Computed values

Compound & Space group & System & Method & Remark & Result & observed \\
\hline
Ir2Al3 & No. 139 & - & revTPSS & - & electronic DOS in a window of about ±0.2 eV centered on the Fermi energy 0.610 states/eV per atom & - \\
CaTiH6 & No. 166 & - & PET-MAD-S 1.6 (machine-learned potential) & doubtful: the cell is unstable against strain in DFT & single-crystal elastic constant C44 23.50 GPa; Poisson's ratio ν_H in the Hill approximation 0.254; v_L (polycrystal) 5.656 km s⁻¹; polycrystalline shear wave velocity 3.250 km s⁻¹; Debye temperature (elastic) 505.8 K & - \\
Ca2PbBiO6 & R3 & - & LDA (VWN) & - & electronic DOS in a window of about ±0.2 eV centered on the Fermi energy 0.212 states/eV per atom & - \\
Mo2GaC & No. 187 & +1.5% shear strain between [1-100] and [11-20] & r²SCAN & doubtful: the average over energy may be far from the value at the Fermi level itself, and can even change the other way & electronic DOS in a window of about ±0.2 eV centered on the Fermi energy 0.549 states/eV per atom & - \\
LaCN2Cl & No. 11 & -2.4% biaxial strain in the (001) plane & MACE-MPA-0 (machine-learned potential) & - & average volume per atom 15.7 Å³/atom & unstrained LaCN2Cl (P21/m): volume 15.92 Å³/atom (diffraction) \\
NiPt5 & P4/mmm & - & BEEF-vdW & doubtful & magnetization M 0.35 μ_B/atom & - \\
Ta2CrFeRu2 & No. 12 & +3% uniaxial strain along [100] & GGA-PBEsol & - & calculated bandgap energy 0.00 eV & - \\
hawleyite (cadmium monosulfide) & - & +3% uniaxial strain along [110] & HSE & - & calculated bandgap energy 2.00 eV & unstrained CdS (sphalerite, F-43m): band gap 2.42 eV (298 K) \\
rhombohedral lanthanum iron oxide & No. 167 & +2% uniaxial strain along [11-20], other dimensions held & HSE & doubtful: the cells may differ in a second way, such as a distortion that only some of them made, so their differences needn't come from the stated change & magnetization M 1.00 μ_B/atom & unstrained LaFeO3 (orthorhombic perovskite, Pnma): saturation moment per atom 0.0088 μB (single crystal, in a saturating field, weak ferromagnetic moment of canted antiferromagnet) \\
Er3GaO & No. 221 & - & sX-LDA & - & calculated bandgap energy 0.00 eV & - \\
La4BiAs2Te & P2/m & - & HSE12 & - & min. optical phonon freq. at Γ (imag. as negative) 65.18 1/cm & - \\
cubic lanthanum sesquioxide & No. 206 & - & MACE-MPA-0 (machine-learned potential) & - & average volume per atom 18.5 Å³/atom & volume 18.62 Å³/atom (diffraction) \\